First-principles data

* BiOI (bismuth(III) oxyiodide), isolated sheet: GGA-PBE electron affinity χ 4.82 eV
* SnSi$_2$O$_6$ [C222, no. 21]: SevenNet-0 (machine-learned potential) volume 16.6 Å³/atom
* YSc$_2$Ga$_3$N$_6$ [C2, no. 5]: GGA-PBEsol harmonic average of the effective mass of holes over crystal directions 0.422 m0
* orthorhombic strontium zirconium trioxide [Pnma, no. 62]: rigid-ion Morse (force field) Hill shear modulus 88.66 GPa, aggregate Young's modulus Y (VRH) 223.9 GPa, Poisson's ratio from the Hill-averaged bulk and shear moduli 0.263, longitudinal wave speed c$_L$ in a polycrystal 7.161 km/s, speed of sound (shear waves, polycrystal) 4.063 km/s, Debye temperature from elastic constants 557.7 K; vs measured: Young's modulus = 170 GPa (perovskite), Poisson's ratio = 0.25
* Ba$_2$CoSe$_2$O$_6$Cl$_2$ [Pnnm, no. 58], uniaxially strained by -1% along [010]: GGA-PBEsol (remark: doubtful) m$_e$* 5.56 m0
* GeSiC$_2$ [P$\bar{4}$m2, no. 115]: DFT-LDA harmonic average of the effective mass of holes over crystal directions 0.425 m0
* FeOCl (iron(III) oxychloride) [P2/c, no. 13], uniaxially strained by +0.5% along [100]: rev-vdW-DF2 a 3.367 Å, length of lattice vector b 7.784 Å, lattice constant c 4.919 Å, crystal density 3.724 g/cc, mean nearest-neighbour distance 2.053 Å, minimum first-shell distance around Cl 2.349 Å; vs measured: unstrained FeOCl (Pmmn): density = 3.606 g/cm³ (single crystal, X-ray density)
* NbMoSe$_3$S [P3m1, no. 156], under biaxial strain of +1.5% in the (0001) plane: r2SCAN+rVV10 density of states at the Fermi energy 0.496 states/eV per atom
* zinc-blende InP [F-43m], -4.5% biaxial strain in the (001) plane: GGA-PBEsol (remark: without LO-TO splitting) highest Γ-point phonon frequency 320 cm-1; vs measured: unstrained InP (zincblende, F-43m): highest zone-centre phonon = 308.2 cm⁻¹ (4.2 K, quoted from earlier work)
* Al$_2$AsSb [C222, no. 21], uniaxially strained by -4.5% along [100]: GGA-PBEsol calculated E$_g$ 0.78 eV
* Ba2AlTaO6 [P4/mmm]: SevenNet-l3i5 (machine-learned potential) volume 13.3 Å³/atom
* PtPdSe$_3$S [P2$_1$, no. 4], uniaxially strained by +1.5% along [010]: rev-vdW-DF2 first-shell Pd bond distance (max.) 2.470 Å, strain averaged over the two transverse directions -0.708 %
* Sc$_4$GaN$_5$ [R$\bar{3}$m, no. 166]: GGA-PBE harmonic average of the effective mass of holes over crystal directions 0.652 m0
* HgZnS$_2$ [P3m1, no. 156], (11$\bar{2}$0) biaxial strain, ε$_∥$ = +2%, ε$_⊥$ = 0: GGA-PBE harmonic average of the effective mass of holes over crystal directions 0.167 m0
* V4InC3 [P63/mmc], +1.5% biaxial strain in the (0001) plane: GGA-PBE density of states N(E) averaged over approximately E$_F$ ± 0.4 eV 0.538 states/eV per atom, ΔE vs. the undeformed cell 7.031 meV per atom, avg. in-plane stress (+ = tension) 6.596 GPa
* ZrSi$_2$CGe$_2$ [Cm, no. 8]: PET-OMAD-S (machine-learned potential) (remark: without LO-TO splitting) highest Γ-point phonon frequency 816 cm-1